Calculated properties

| Crystal | Space group | Case | experimental value | Method | Remark | Result |
|---|---|---|---|---|---|---|
| Ta2NbCN2 | Pm | +3% shear strain between [100] and [010] | - | hybrid DFT (HSE06) | - | calculated electronic band gap 0.0 eV |
| WN₂ | Fd3̄m | +3.6% biaxial strain in the (001) plane, other dimensions held | - | hybrid DFT (HSE06) | - | calculated minimum direct band gap 1.091 eV |
| CdBe₃S₃Se | R3m | - | - | DFT (r2SCAN) | - | lowest q = 0 optical phonon frequency ν_opt (minus sign if imaginary) 48.11 cm-1; basal-plane (⊥ c) lattice thermal conductivity at room temperature 12.94 W/m·K |
| Au₃Cr | Pm3̄m | - | - | optB86b-vdW | not the ground state | mean atomic volume 17 Å³/atom |
| SnMgO₃ | P2₁/m | +3% biaxial strain in the (001) plane | - | optB88-vdW | - | ΔE vs. the undeformed cell 9.336 meV/atom; half-trace of the in-plane stress tensor (compression negative) 3.668 GPa |
| HfSi₃C₄ | P4̄m2 | - | - | DFT (LDA) | doubtful: it includes the strain energy of another functional's geometry | heat of formation -0.1 eV per atom |
| Mn₄TiSc | F4̄3m | - | - | DFT (PBEsol) | - | D(E) averaged from about 0.2 eV below to about 0.2 eV above E_F 1.241 states/eV per atom; electron spin polarization in an energy window around E_F 33.97 %; G_Hill 44.04 GPa; E_Hill 123.2 GPa; C11 252.2 GPa; C12 178.4 GPa |
| ZnMgCa₂Cs₄As₄ | I4̄2m | - | - | hybrid DFT (HSE06) | - | mean atomic volume 34 Å³/atom |
| B₇NP₆ | I4̄m2 | - | - | r2SCAN+rVV10 | - | heat of formation -0.4 eV per atom |
| La₂Mg₃Sr | P4/mmm | - | - | sX-LDA | - | D(E) averaged from about 0.2 eV below to about 0.2 eV above E_F 0.923 states/eV per atom |
| YCaC₄ | Cmmm | - | - | WC | - | heat of formation -0.1 eV per atom |
| Zn₂K₃RbAs₂H₂ | Pm | -1.2% uniaxial strain along [001] | - | DFT (PBEsol) | - | ΔE vs. the undeformed cell 0.243 meV/atom; axial stress under uniaxial loading (tensile positive) -0.251 GPa |
| Ca₂MgF₆ | P3̄1m | -3% uniaxial strain along [0001] | - | DFT (r2SCAN) | - | calculated electronic band gap 7.6 eV |
| Sn₄HfSe₉Te | P3m1 | on the lattice of HfPt4Se9Te | - | r2SCAN+rVV10 | - | D(E) averaged from about 0.4 eV below to about 0.4 eV above E_F 0.105 states/eV per atom |
| InVF₃ | Pm3̄m | -3% biaxial strain in the (111) plane | - | PBEsol+U | - | calculated electronic band gap 1.3 eV |
| Pt₂ZnNb | P4/mmm | - | - | LDA (VWN) | - | D(E) averaged from about 0.4 eV below to about 0.4 eV above E_F 0.928 states/eV per atom |
| K4ZnNiSe4 | C2/m | - | - | DFT (r2SCAN) | - | mean atomic volume 27 Å³/atom |
| ZnRuK₂C₆N₆ | Fm3̄m | - | - | hybrid DFT (HSE06) | - | heat of formation -0.2 eV per atom |
| Rh₄ScMg | F4̄3m | - | - | DFT (r2SCAN) | - | heat of formation -0.5 eV per atom |
| Sn₃ZrS₇Se | P3m1 | +3.38% shear strain between [11-20] and [1-100] | - | rVV10 | - | ΔE vs. the undeformed cell 3.635 meV/atom; tangential stress 1.442 GPa |
| CuKH₂ | C2/m | +3% uniaxial strain along [001] | - | DFT (r2SCAN) | without LO-TO splitting | highest phonon wavenumber at q = 0 (without LO–TO splitting) 1381 cm-1 |
| Mn₂ScSi₂ | I4/mmm | - | - | hybrid DFT (HSE06) | doubtful | mean atomic volume 17 Å³/atom |
| RbAg3Te2 | P-3m1 | - | RbAg3Te2 (C2/m): volume = 28.47 Å³/atom (diffraction) | hybrid DFT (HSE06) | - | mean atomic volume 38 Å³/atom |
| CaRb₂Br₂I₂ | I4/mmm | - | - | DD-r2SCANH+SOC | - | calculated electronic band gap 6.2 eV |